AM05 predicts that PdCuGa2 (Fm-3m) has an average volume per atom of 14 A^3/atom. HISS predicts that Cs2NaCdF6 (Fm-3m) has an average volume per atom of 18 A^3/atom. PBEsol gives TiPt2Ge3 (Pm) an average volume per atom of 17 A^3/atom. GAM predicts that Al4As3Bi (P-43m) has an average volume per atom of 27 A^3/atom. PET-OMAD-S (machine-learned potential) gives HfTi5C3 (P31m) an average volume per atom of 14 A^3/atom. PBEsol predicts that LaNiGe (I41md) has an average volume per atom of 20 A^3/atom. PBEsol gives Cd3Sc3As3Se2S (Cm) (remark: doubtful: it relaxed to a cell whose proportions differ from the given one's by over 8%) an average volume per atom of 27 A^3/atom. rev-vdW-DF2 predicts that MgLa3Y2 (P4/mmm) has an average volume per atom of 34 A^3/atom. WC gives Sr4SnTe5 (I4/mmm) (uniaxial strain ε = -0.75% along [001]) an average volume per atom of 35 A^3/atom. N12-SX gives MgCdSSe (R3m) an average volume per atom of 26 A^3/atom. PBEsol gives GeSi7 (P-43m) (uniaxial strain ε = +2.4% along [111]) an average volume per atom of 21 A^3/atom. HISS+SOC gives Y3Au2Ag (P4/mmm) an average volume per atom of 23 A^3/atom. r2SCAN predicts that MgMoSe4 (P2/c) has an average volume per atom of 24 A^3/atom. r²SCAN+rVV10 gives BaMnGe (P4/nmm) (under biaxial strain of -3% in the (100) plane) (remark: doubtful: this method may have relaxed the cell to another structure than the given one) an average volume per atom of 29 A^3/atom. Experiment gives unstrained BaMnGe (P4/nmm) a volume of 26.93 Å³/atom (diffraction). HSEsol predicts that Hf3Rh6Zn2Ga (Immm) has an average volume per atom of 15 A^3/atom. SevenNet-0 (machine-learned potential) gives RuSi2 (I4/mcm) an average volume per atom of 14 A^3/atom.